First-principles data

## intermetallic Ca₂AgAl₇ (P4̄m2)
PBEsol results
remark: without LO-TO splitting
maximum zone-center phonon frequency (no LO-TO splitting): 399 1/cm

## IrCu2 (Immm)
MACE-MPA-0 (machine-learned potential) results
remark: without LO-TO splitting
maximum zone-center phonon frequency (no LO-TO splitting): 188 1/cm

## InSiCN (P3m1)
PET-OMat-S (machine-learned potential) results
remark: without LO-TO splitting
maximum zone-center phonon frequency (no LO-TO splitting): 796 1/cm

## Z-phase TaCrN (P4/nmm), ε_biax = -0.5% in the (100) plane
PBEsol results
remark: without LO-TO splitting
maximum zone-center phonon frequency (no LO-TO splitting): 601 1/cm

## Ag2ZnGeS4 (I-42m)
rev-vdW-DF2 results
remark: without LO-TO splitting
maximum zone-center phonon frequency (no LO-TO splitting): 351 1/cm

## RaAu2Br6 (Immm), on the lattice of RaAu2Cl6
r2SCAN results
remark: without LO-TO splitting
maximum zone-center phonon frequency (no LO-TO splitting): 278 1/cm

## W (P6/mmm)
PBEsol results
remark: without LO-TO splitting
maximum zone-center phonon frequency (no LO-TO splitting): 172 1/cm

## tetragonal zircon BiVO4 (I41/amd), +2.25% biaxial strain in the (001) plane, other dimensions held
PET-OMAD-S (machine-learned potential) results
remark: without LO-TO splitting
maximum zone-center phonon frequency (no LO-TO splitting): 821 1/cm
experimental value: unstrained BiVO4 (I41/amd): highest zone-centre phonon = 858 cm⁻¹ (Raman)

## RhAsTe (P2₁3)
PBEsol results
remark: without LO-TO splitting
maximum zone-center phonon frequency (no LO-TO splitting): 250 1/cm

## Cd₃ZnS₂Te₂ (R3m)
PBEsol+D3(BJ) results
remark: without LO-TO splitting
maximum zone-center phonon frequency (no LO-TO splitting): 338 1/cm

## lanthanum molybdenum nitride (LaMoN₃) (Ama2)
PBEsol results
remark: without LO-TO splitting
maximum zone-center phonon frequency (no LO-TO splitting): 912 1/cm

## Zr₃S₂Se₄ (P3̄m1), (0001)-plane biaxial strain: +2%, cell clamped out of plane
rVV10+SOC results
remark: without LO-TO splitting
maximum zone-center phonon frequency (no LO-TO splitting): 291 1/cm

## KHBr₂ (R3̄m), -1.2% uniaxial deformation along [11̄00]
PBEsol results
remark: without LO-TO splitting
maximum zone-center phonon frequency (no LO-TO splitting): 976 1/cm

## barium copper silver oxide (Ba₂Cu₃AgO₄) (C2/m), at 1.5 gigapascals
r2SCAN results
remark: without LO-TO splitting
maximum zone-center phonon frequency (no LO-TO splitting): 630 1/cm

## intermetallic AgCu (Pm3̄m), lattice fixed to that of PdCu
LDA results
remark: without LO-TO splitting
maximum zone-center phonon frequency (no LO-TO splitting): 243 1/cm

## BSe (R3̄m)
HSE06+D3 results
remark: without LO-TO splitting
maximum zone-center phonon frequency (no LO-TO splitting): 1053 1/cm